{"formula": "tetragonal strontium nickel molybdate", "sg": "I4/m", "xc": "LDA+U", "computed band gap [eV]": 2.01, "measured": "Sr2NiMoO6 (I4/m): band gap 2.1 eV (nanostructure, optical absorption)"}
{"formula": "tetragonal Cd1 O2 Sn1", "sg": "P4mm", "case": "at a pressure of 1.5 GPa", "xc": "PBE+D3(BJ)", "volume change [%]": -4.541}